DFT results

Task: estimate the r2SCAN result for TaBO4 (I41/a).
Answer: volume 8.1 Å³/atom
When TaBO4 (I41/amd) is measured, the volume is 8.82 Å³/atom (diffraction).

Q: What does r2SCAN, without spin-orbit coupling, over all directions give for fluorite-type PbF2?
A: The mean electron mass is 0.75 m_e.

Task: estimate the r2SCAN result for IrP2 (C2/c).
Answer: shear modulus 142 GPa and Young's modulus 346 GPa

Task: estimate the PBEsol result for Rh4Pd6CdSi5 (Pm).
Answer: energy of formation -0.69 eV/atom

Task: estimate the r2SCAN+rVV10 result for Al2GeSe (I-42d) (temperature: 300, grain: 20).
Answer: lattice thermal conductivity along c at 300 K by the Boltzmann equation in r2SCAN 23.37 W/(m K)

Q: What does r2SCAN give for Cu6Cr3RhMo4O24 (R-3)?
A: The bulk modulus is 224 GPa.

Q: What does r2SCAN give for LuHf7Os8 (Pm-3m)?
A: The energy of formation is -0.72 eV/atom.

Q: What does r2SCAN with the gap of HSE06, with independent particles give for Bi12SiO20 (I23)?
A: The film's extinction coefficient k at 248 nm is 0.71 and the film's refractive index n at 248 nm is 3.07.

Task: estimate the r2SCAN result for Pt2Cu5Ge (Pbam).
Answer: bulk modulus 182 GPa

Q: What does r2SCAN, for the best-conducting or the mean polarisation give for In2Pb2Bi2Te (R-3m) (remark: above a zero of ε1 at 0.43 eV that is too damped to count)?
A: The energy of the lowest plasmon for the best-conducting or the mean polarisation is 13.18 eV.

Task: estimate the r2SCAN result for PtSnO4 (I41md).
Answer: volume 11.5 Å³/atom

Q: What does r2SCAN+DMFT at 600 K with a fixed double counting give for MnFeGe2 (P21) (double counting: fixed, bands: r2scan, kelvin: 600)?
A: The resistivity's change with a tenth of the assumed scattering rate is 1 % and the paramagnet's electronic thermal conductivity at 600 K by DMFT is 5.9 W/(m K).

Task: estimate the r2SCAN result for rock-salt LiI.
Answer: electronic permittivity 3.85
In experiments on it, the electronic permittivity is 3.8.

Task: estimate the HSE06 result for NaAsTeO6 (P321).
Answer: computed band gap 3.09 eV

Task: estimate the r2SCAN result for LiInS2 (R-3m).
Answer: bulk modulus 55 GPa

Q: What does HSEsol give for LaAlN2 (P21/c)?
A: The electronic permittivity is 5.85, the lowest optical vibration at Γ is 54 cm⁻¹ and the highest vibration at Γ, with the longitudinal shift is 872 cm⁻¹.

Q: What does r2SCAN+rVV10 give for Ni2WMoSe4Cl4 (P-6m2)?
A: The volume is 20.2 Å³/atom.

Q: What does PBEsol+U give for Rb2MnZr3O2F12 (Imm2)?
A: The static permittivity is 17.8.

Q: What does r2SCAN give for ScAsS (P-3m1)?
A: The shear modulus is 15 GPa and the Young's modulus is 37 GPa.

Q: What does HSE06 give for Tm15H4O15F11 (P3m1) (remark: 4f levels left out)?
A: The computed least direct gap is 5.22 eV and the computed band gap with spin-orbit coupling is 4.29 eV.

Q: What does r2SCAN+U give for Cu2Pd3O8 (P-1)?
A: The largest atomic moment is 0.67 μB, the magnetisation is 0.00 T and the lead of parallel spins over the best other order is -58 meV per magnetic atom.

Q: What does perturbation theory (r2SCAN) give for Sn4TeSe3 (Pm) (temperature: 900, bands: hse06, carriers: electrons, doping: 19)?
A: The electronic permittivity, as AMSET was given it is 16.8.

Task: estimate the HSE06 result for InGa3O6 (R3).
Answer: computed least direct gap 4.04 eV and computed band gap with spin-orbit coupling 3.90 eV
Measurements on (In0.25Ga0.75)2O3 (alloy) find a band gap of 4.55 eV (PLD film). Measurements on In0.5Ga1.5O3 (alloy, monoclinic beta-Ga2O3 type (dominant), C2/m) find a band gap of 4.55 eV (film).

Task: estimate the r2SCAN result for CaMg5Ta2O2N6 (Pm).
Answer: electronic permittivity 6.72, lowest optical vibration at Γ 99 cm⁻¹, highest vibration at Γ, with the longitudinal shift 794 cm⁻¹ and mean frequency of the polar vibrations 245 cm⁻¹